Calculated properties

Q: What does r²SCAN give for orthorhombic dicalcium silicide?
A: The volume per atom is 27.5 Å3/atom.

Task: estimate the r²SCAN result for MgTlBi (Pnma).
Answer: volume per atom 30.3 Å3/atom

Task: estimate the r2SCAN+rVV10 result for monazite-type LaAsO4 (P21/c).
Answer: volume per atom 13.7 Å3/atom

Q: What does r2SCAN+rVV10 give for CsCl-type VRu?
A: The volume per atom is 13.3 Å3/atom.
When it is measured, the volume is 13.50 Å³/atom (diffraction).

Q: What does r²SCAN give for MoIrPd₂ (P2/m, No. 10)?
A: The volume per atom is 14.8 Å3/atom.

Task: estimate the r²SCAN result for SmMg₂Zr (Fm3̄m, No. 225).
Answer: volume per atom 25.3 Å3/atom

Task: estimate the r2SCAN+D4 result for MoTeO6 (R-3).
Answer: volume per atom 11.9 Å3/atom

Task: estimate the r²SCAN result for Mg₂In (P6̄2m, No. 189).
Answer: volume per atom 22.5 Å3/atom

Q: What does r²SCAN give for ZnIn₂Ga₂O₇ (P6₃/mmc, No. 194)?
A: The volume per atom is 12.0 Å3/atom.

Task: estimate the r²SCAN result for YRhGe (Pnma).
Answer: volume per atom 18.7 Å3/atom

Q: What does r²SCAN give for YBiV₂O₈ (I4̄m2, No. 119)?
A: The volume per atom is 13.8 Å3/atom.

Q: What does GGA-PBE give for RbNi₃Sn₅ (P6/mmm, No. 191)?
A: The volume per atom is 25.9 Å3/atom.